When Fe2Zn3 (P-3m1, no. 164) is calculated with PET-OMat-S (machine-learned potential), the Hill shear modulus is 23.19 GPa, the VRH-averaged elastic modulus E is 64.00 GPa, the elastic stiffness coefficient c11 is 140.6 GPa, the elastic stiffness coefficient c12 is 99.51 GPa, the elastic stiffness coefficient c13 is 33.85 GPa and the elastic stiffness coefficient c33 is 185.0 GPa.
When VRh3 (P6_3/mmc, no. 194) is calculated with r2SCAN, the ΔEf is -0.42 eV/atom.
When In2GaAl2N5 (Imm2, no. 44) is calculated with PET-MAD-S 1.6+D3(BJ) (machine-learned potential), the bulk modulus B is 181 GPa.
We ran PBEsol on B2 NiAl (Pm-3m, no. 221) and found that its calculated energy gap is 0.00 eV. Experimentally, NiAl (Pm-3m) has a band gap of 0 eV (CsCl structure, metallic, no gap).
We ran r2SCAN+rVV10 on Sr2MnSnO6 (I4/m) (-1.2% biaxial strain in the (001) plane) and found that its volume per atom is 11.8 A^3/atom.
When CrB-type VB (Cmcm, no. 63) is calculated with PBEsol, the resistivity ρ at 300 K is 9.0 uOhm cm. In the lab, it shows a resistivity of 35 μΩ cm (CrB type).
We ran AM05 on MgNbCo2 (P4/mmm) (on the lattice of MgNbPt2) (remark: doubtful) and found that its average Fermi velocity is 2.967 10⁵ m/s.
We ran r2SCAN on antiperovskite Sr3PbO (Pm-3m) (-1% biaxial strain in the (110) plane) and found that its frequency of the lowest Γ-point optical mode (negative values denote imaginary frequencies) is 66.32 cm^-1.
When Zn4SeTe3 (I-42m, no. 121) is calculated with LDA, the electron band mass is 0.09 m₀.
We ran PBEsol on SrAg3Ga2 (P6/mmm, no. 191) and found that its bulk modulus B is 71 GPa.
When HfZr3V4N4 (I4mm, no. 107) is calculated with r2SCAN+SOC, the volume per atom is 12.7 A^3/atom.
We ran HISS on TiSn2Se6 (C2/m, no. 12) (on the lattice of HfSn2Se6) and found that its calculated energy gap is 0.76 eV.
We ran r2SCAN+D3(BJ) on Al3GaP2As2 (Amm2, no. 38) (-0.8% uniaxial strain along [100]) (remark: without LO-TO splitting) and found that its highest Γ-point phonon frequency is 430 cm^-1.
We ran SCAN on BiSeO (I4/mmm, no. 139) and found that its electron band mass is 0.27 m₀.
We ran PBEsol on ZrTiMo2N4 (Pmmm) and found that its D(E) averaged from about 0.2 eV below to about 0.2 eV above EF is 0.571 states/eV per atom.
We ran r2SCAN on SrNiRuGe2 (I-4m2, no. 119) (-1.5% biaxial strain in the (001) plane) and found that its D(E) averaged from about 0.2 eV below to about 0.2 eV above EF is 0.295 states/eV per atom, its total energy per atom referenced to zero strain is 4.579 meV/atom and its mean in-plane normal stress in the tension-positive convention is -2.623 GPa.
When TlBiCl6 (P312, no. 149) is calculated with r2SCAN+D3(BJ) (remark: without LO-TO splitting), the highest Γ-point phonon frequency is 250 cm^-1.
When Al7PAs4Sb2 (R3m, no. 160) is calculated with r2SCAN, the ΔEf is -0.50 eV/atom.
When Ca4Fe (Pm-3m, no. 221) is calculated with PET-OMat-S (machine-learned potential), the ΔEf is 0.30 eV/atom.
We ran r2SCAN+rVV10 on ScGa3Se2Te4 (R3m, no. 160) (on the lattice of ScSb3Se2Te4) and found that its D(E) averaged from about 0.2 eV below to about 0.2 eV above EF is 0.341 states/eV per atom.
We ran HISS on Ti2Mo2GeSi (P4mm) and found that its D(E) averaged from about 0.2 eV below to about 0.2 eV above EF is 0.433 states/eV per atom.
We ran r2SCAN+D3(BJ)+SOC on rock-salt ZnO (Fm-3m) and found that its volume per atom is 9.6 A^3/atom. Experimentally, ZnO (P63mc) has a volume of 11.90 Å³/atom (293 K, diffraction).
When Mg2CdO3 (P-3m1, no. 164) is calculated with HSE06, the calculated energy gap is 3.60 eV.
When Na2ZnSnSeTe3 (Cm) is calculated with HSE06, the ΔEf is -0.65 eV/atom.
When Sc2Te (I4/mmm) (+1.5% biaxial strain in the (001) plane) is calculated with HSE06 (remark: without LO-TO splitting), the highest Γ-point phonon frequency is 290 cm^-1.
When SnZrCl6 (R-3, no. 148) is calculated with GW (G0W0@r2SCAN), the calculated energy gap is 3.97 eV.
When SrRu2O6 (P-31m, no. 162) (-4.5% biaxial strain in the (0001) plane, other dimensions held) is calculated with PBEsol (remark: without LO-TO splitting), the highest Γ-point phonon frequency is 672 cm^-1. When unstrained SrRu2O6 (layered hexagonal, Ru honeycomb, P-31m) is measured, the highest zone-centre phonon is 632.5 cm⁻¹ (powder, 300 K, polarized Raman).
When cristobalite-type GeO2 (P4_12_12, no. 92) (-1.5% biaxial strain in the (100) plane, other dimensions held) is calculated with PBEsol, the total energy per atom referenced to zero strain is 1.078 meV/atom and the mean in-plane normal stress in the tension-positive convention is -0.797 GPa.
When AlBNSb (Pmm2, no. 25) is calculated with r2SCAN (remark: without LO-TO splitting), the highest Γ-point phonon frequency is 845 cm^-1.
We ran r2SCAN on IrPdO2 (R-3m, no. 166) and found that its D(E) averaged from about 0.2 eV below to about 0.2 eV above EF is 0.216 states/eV per atom, its average Fermi velocity is 4.194 10⁵ m/s, its ħω_p (directional average) is 3.059 eV, its intraband plasma frequency ωp (E ∥ ab) is 3.723 eV, its bulk resistivity × MFP, directional mean is 26.27 10⁻¹⁶ Ω m² and its in-plane ρ0 × λ (⊥ c) is 17.75 10⁻¹⁶ Ω m².
When LiCa2AsO (P4/mmm) (on the lattice of LiCa2PO) is calculated with r2SCAN+D3(BJ), the calculated energy gap is 0.53 eV.
We ran PBEsol on MgAuSb (F-43m, no. 216) (on the lattice of MgPtSb) and found that its dimensionless electron–phonon coupling λel-ph is 0.156 and its mean free path of electrons at 300 K is 21.69 nm.